Simulation summary

LiAlF4 in F-43m
functional: DFT (PBE)
density: 1.31 g/cm3
decomposition energy (negative if stable): 40 meV atom⁻¹
E_coh per atom: 4.92 eV/atom

B2MgSe4 in I-4
functional: DFT (r2SCAN)
ion-clamped dielectric constant (r²SCAN): 6.26

AuCa4Cd2Hg in P4/mmm
functional: DFT (r2SCAN)
magnetic moment: 0.00 μ_B/atom

Fe3O6Tc in P1
functional: r²SCAN+U
magnetic moment: 0.30 μ_B/atom

GdHOS in P63mc
functional: r²SCAN+rVV10
theoretical direct band gap: 3.20 eV

BaCo4O7Ti in F-43m
functional: r²SCAN+U
theoretical direct band gap: 1.91 eV

RaLuCuSe3 in C2/m
functional: DFT (r2SCAN)
cell volume per atom: 27.9 Å3/atom

Be2Ni2SiZr in P-62m
functional: DFT (r2SCAN)
magnetic moment: 0.00 μ_B/atom

B2F7Li in P-1
functional: DFT (r2SCAN)
formation energy per atom: -3.10 eV/atom

Sr2UZrO6 in P21/c
functional: r²SCAN+U
formation energy per atom: -3.55 eV/atom

BaFeNd2O5 in I4/mcm
functional: r²SCAN+U
remark: 4f moments left out
magnetic moment: 0.00 μ_B/atom

Cd3Mg13Ni4Sm4 in P2/m
functional: DFT (r2SCAN)
density: 4.82 g/cm3
decomposition energy (negative if stable): 33 meV atom⁻¹
density of states at the Fermi level: 0.54 per eV per atom

Cs2Te in Pnma
functional: r²SCAN+rVV10
density: 4.49 g/cm3
decomposition energy (negative if stable): -163 meV atom⁻¹
E_coh per atom: 2.61 eV/atom
measured: density 4.3 g/cm³ (pycnometric)

H2O2Si in R-3m
functional: DFT (r2SCAN)
density: 1.57 g/cm3
decomposition energy (negative if stable): 8 meV atom⁻¹
E_coh per atom: 4.81 eV/atom

AgAsBrP3 in P21
functional: DFT (r2SCAN)
cell volume per atom: 23.7 Å3/atom

BiLiS2 in Fd-3m
functional: DFT (PBE)
cell volume per atom: 21.9 Å3/atom

Cu2IO6 in P2
functional: r²SCAN+rVV10
remark: the magnetic order is undecided
magnetic moment: 0.00 μ_B/atom

palladium diselenide (PdSe2) in Pa-3
functional: DFT (r2SCAN)
formation energy per atom: -0.28 eV/atom

PbTi3 in Pm-3m
functional: DFT (PBE)
cell volume per atom: 18.7 Å3/atom

BBaCuO5Tb in P4bm
functional: DFT (r2SCAN)
cell volume per atom: 12.2 Å3/atom

Ti2TaC2 in P63/mmc
functional: DFT (r2SCAN)
density: 8.07 g/cm3
E_coh per atom: 7.29 eV/atom
density of states at the Fermi level: 0.34 per eV per atom

TlF3 in Pnma
functional: r²SCAN+rVV10
cell volume per atom: 12.2 Å3/atom
measured: volume 12.40 Å³/atom (diffraction)

CsMgAs in P4/nmm
functional: r²SCAN+rVV10
density: 4.25 g/cm3
E_coh per atom: 2.74 eV/atom

CuS2Y in Pnma
functional: DFT (PBE)
cell volume per atom: 20.9 Å3/atom
measured: volume 21.06 Å³/atom (diffraction)